DFT results

1. Cu3RbSe2 (P-3m1, trigonal): r2SCAN+rVV10 minimum copper–selenium bond distance d_min 2.29 Å, minimum rubidium–selenium bond distance d_min 3.41 Å
2. C12H9BrClN3O4 (P-1, triclinic): r2SCAN+rVV10 formation energy relative to the convex hull 363 meV atom⁻¹, cohesive energy Ec 4.94 eV atom⁻¹, ρ 1.88 g cm⁻³
3. W2La2N5 (P4/mmm, tetragonal): r²SCAN DOS at EF 0.22 per eV per atom
4. AuAg2GeTe4 (I-42m, tetragonal): r2SCAN+rVV10 EFG tensor eigenvalue Vzz for Te 40.9 ×10²¹ V/m², quadrupole asymmetry parameter for tellurium 0.31
5. MoFeO4F (P4/nmm, tetragonal): HSE largest sphere-integrated Fe moment magnitude 4.08 Bohr magnetons
6. MoS2 (P63/mmc): r2SCAN+rVV10 shifted to the HSE06 gap refractive index extrapolated to infinite wavelength 3.28, clamped-ion dielectric permittivity ε(∞) 10.8, optical constant n at 589 nm 4.15, long-wavelength birefringence 0.834, birefringence at 589 nm 1.793, energy at which direct absorption first reaches 1 per micrometre 2.17 eV; vs experiment: refractive index = 4.7 (molybdenite, at 589.3 nm), electronic permittivity = 15.2 (single crystal, in the basal plane, oscillator fit to polarized infrared reflectance), size of the birefringence = 1.34 (layered, uniaxial, at 1550 nm, optically negative, spectroscopic ellipsometry)
7. Pm3Nd5N8 (R-3m, rhombohedral): r²SCAN formation energy per atom -1.62 eV atom⁻¹
8. Cr2Sr2O7 (P-1, triclinic): r2SCAN+U shifted to the HSE06 gap real part of the refractive index at 589 nm with the electric field 30° off the b axis 2.13, index of refraction at 8° to the a-axis for a wavelength of 589 nm 2.18, refractive index at 23° from [001] at a wavelength of 589 nm 2.29